First-principles data

Within DFT (LDA), Co3PdN in Pm-3m (remark: doubtful: it includes the strain energy of another functional's geometry) is found to have a formation energy per atom of -0.11 eV atom⁻¹.

Within DFT-r2SCAN, ZnCdInPN4 in Pc is found to have a cell volume per atom of 12.4 Å³/atom.

Within PET-OMAD-S (machine-learned potential), chalcopyrite zinc germanium arsenide is found to have a cell volume per atom of 22.4 Å³/atom. When it is measured, the volume is 22.40 Å³/atom (diffraction).

AuInLaPt in R3m was studied in DFT-r2SCAN, where its cell volume per atom equals 23.2 Å³/atom.

Within SevenNet-l3i5+D3(BJ) (machine-learned potential), ordered Ga0.25In0.75P0.25As0.75 in Pmm2 is found to have a cell volume per atom of 26.3 Å³/atom.

CoIrNb2Si4Zr2 in C222 was studied in DFT-HSE06, where its mean density of states in a window of roughly ±0.2 eV centred on EF equals 0.403 states/eV per atom, its spin polarization near EF equals 2.72 % and its largest atomic spin magnetic moment equals 1.854 μB.

Within PET-MAD-S 1.6+D3(BJ) (machine-learned potential), InAlCl6 in C2 (-0.5% biaxial strain in the (001) plane) (remark: without LO-TO splitting) is found to have a highest optical phonon frequency at Γ of 376 1/cm.

NaInS2 in R3m (on the lattice of NaScS2) was studied in DFT-HSE06, where its calculated band-gap energy equals 2.82 eV. When unstrained NaInS2 (R-3m) is measured, the band gap is 2.3 eV.

Within DFT-HSE06, C15 Laves phase BaPd2 in Fd-3m (remark: doubtful: it includes the strain energy of another functional's geometry) is found to have a formation energy per atom of -0.76 eV atom⁻¹.

Within SOGGA, AgAu5Ga2 in I4/mmm is found to have a cell volume per atom of 16.5 Å³/atom.

Br2F4Rb2S in I4/mmm was studied in vdW-DF3-opt2 (remark: doubtful), where its effective mass of electrons equals 0.39 m_e.

wolframite-type magnesium molybdate (at 4 GPa) was studied in MACE-MPA-0 (machine-learned potential), where its cell volume per atom equals 11.1 Å³/atom. In the lab, MgMoO4 (C2/m) at ambient pressure shows a volume of 13.23 Å³/atom (293 K, diffraction).

Lu6S12W in R-3 was studied in SevenNet-0 (machine-learned potential), where its cell volume per atom equals 22.3 Å³/atom.

CaPbHf2O6 in Imm2 was studied in BEEF-vdW, where its cell volume per atom equals 13.7 Å³/atom.

Within DFT-PBEsol, AgAu5Cd2 in I4/mmm is found to have a lowest zone-centre optic mode frequency (negative when imaginary) of 50.70 1/cm.

BiCa3H3P2Zn3 in R3 was studied in M11-L, where its effective mass of electrons equals 0.53 m_e.

Within BEEF-vdW, TiRh3 in Pm-3m (-3% uniaxial strain along [111]) (remark: without LO-TO splitting) is found to have a highest optical phonon frequency at Γ of 239 1/cm.

Mg3S2Se in Immm was studied in DFT (LDA), where its calculated Eg (direct) equals 2.177 eV.

half-Heusler GePtTi (+1.5% biaxial strain in the (110) plane) was studied in DFT-PBEsol (remark: without LO-TO splitting), where its highest optical phonon frequency at Γ equals 244 1/cm.

Within AM05, LaO8V2Y in I-4 (-3% biaxial strain in the (100) plane, other dimensions held) is found to have a calculated band-gap energy of 2.80 eV.

CaClI3Rb2 in Immm was studied in SevenNet-l3i5 (machine-learned potential), where its arithmetic mean of the Voigt and Reuss shear moduli equals 3.72 GPa, its Young's modulus E in the Hill approximation equals 10.15 GPa, its Hill-averaged Poisson ratio equals 0.366, its longitudinal wave velocity of the polycrystalline aggregate equals 2.305 km s⁻¹, its isotropic aggregate VS equals 1.060 km s⁻¹ and its θD from elastic constants equals 99.98 K.

Within DFT-PBEsol, I6Sr2Zn in C2/m (remark: doubtful: it includes the strain energy of another functional's geometry) is found to have a formation energy per atom of -1.46 eV atom⁻¹.

Within DFT-r2SCAN, hcp silver (+0.75% shear strain between [11-20] and [0001]) (remark: without LO-TO splitting) is found to have a highest optical phonon frequency at Γ of 161 1/cm.

AsGa6Sb5 in Pmm2 was studied in DFT-r2SCAN (remark: doubtful: the gap is so narrow that the bands may be inverted), where its directional harmonic mean hole mass ⟨1/mh*⟩⁻¹ equals 0.056 m_e.

Pb3CdSe4 in C2/m (-0.75% biaxial strain in the (010) plane) was studied in DFT-PBEsol (remark: without LO-TO splitting), where its highest optical phonon frequency at Γ equals 152 1/cm.

Within DFT-HSE06, pyrochlore Lu2V2O7 in Fd-3m is found to have a cell volume per atom of 11.0 Å³/atom.

full-Heusler Fe2SnTi was studied in DFT-HSE06, where its cell volume per atom equals 13.3 Å³/atom. In the lab, Fe2SnTi (Fm-3m) shows a volume of 13.96 Å³/atom (diffraction).

GaPSr in P4/nmm (on the lattice of SrSnP) was studied in DFT-PBEsol, where its lowest zone-centre optic mode frequency (negative when imaginary) equals -53.67 1/cm.

Within DFT-PBEsol, ordered Sn0.75Ge0.25Se in Cm (at 0.5 GPa) is found to have a longest Se bond length in the first coordination shell of 3.049 Å and a dilatation ΔV/V of -2.805 %.

Within PET-OMAD-S+D3(BJ) (machine-learned potential), ordered CdSe0.6Te0.4 in Imm2 (+0.8% biaxial strain in the (010) plane) is found to have a cell volume per atom of 29.6 Å³/atom.

Mg2PtO4 in Pbam was studied in DFT-r2SCAN, where its formation energy per atom equals -1.97 eV atom⁻¹.

WCo3Al2 in P4/mmm (-0.75% biaxial strain in the (001) plane) was studied in DFT-r2SCAN (remark: without LO-TO splitting), where its highest optical phonon frequency at Γ equals 408 1/cm.